Calculated properties

PBEsol predicts that a two-dimensional structure of Hf₂S₆Zr has a VBM depth below vacuum of 6.31 eV.
PBEsol predicts that orthorhombic BrCsI₂Pb (space group Pmmm, no. 47) (started as P21/m) has a crystal density of 5.110 g/cm^3, a mean NN distance of 3.275 Å, a lattice parameter a of 4.542 Å, a b-axis length of 5.804 Å, a unit-cell edge length c of 8.306 Å and a minimum Pb–neighbor distance d_min of 2.902 Å.
revPBE predicts that orthorhombic ordered InCl₀.₅I₀.₅ (space group Amm2, no. 38) has a calculated lowest direct bandgap of 1.287 eV.
PBE gives a sheet of SnBi2Te4 (remark: doubtful: it includes the strain energy of another functional's geometry) a heat of formation of -0.24 eV per atom.
PET-OMAD-S (machine-learned potential) predicts that ferroelectric LiNbO₃ (space group R3c, no. 161) (-1% uniaxial strain along [11-20]) has an average volume per atom of 10.5 A^3/atom. In the lab, unstrained LiNbO3 (R3c) shows a volume of 10.62 Å³/atom (diffraction).
PBEsol gives BiPd (space group P63/mmc) a D(E) averaged from about 0.2 eV below to about 0.2 eV above EF of 0.490 states/eV per atom and a mean magnitude of the group velocity on the Fermi surface of 8.263 10⁵ m/s.
LDA predicts that hexagonal MoSiTi (space group P-62m, no. 189) (remark: doubtful: it includes the strain energy of another functional's geometry) has a heat of formation of -0.62 eV per atom.
PET-OMat-S (machine-learned potential) gives rhombohedral CK₄SeZn (space group R3m, no. 160) a stiffness matrix element C44 of 8.00 GPa.